Computed values

Within r2SCAN meta-GGA, PtSn4 intermetallic (Ccce) is found to have a cell volume per atom of 23.9 Å³ per atom. Experimentally, it has a volume of 23.39 Å³/atom (diffraction). Within r2SCAN meta-GGA, RhNbO4 (rhodium niobium oxide) (P21212) is found to have a calculated density of 6.54 g/cm³, a ΔE vs. competing phases of 42 meV/atom and a cohesive energy per atom of 5.89 eV per atom. ErZrSbO5 (C2221) (no spin) was studied in r²SCAN+rVV10 (remark: 4f levels left out), where its computed E_gap equals 3.01 eV. Within HSE06 hybrid DFT, ZnInGaS4 (zinc indium gallium sulfide) (I-4) is found to have a computed E_gap of 3.02 eV.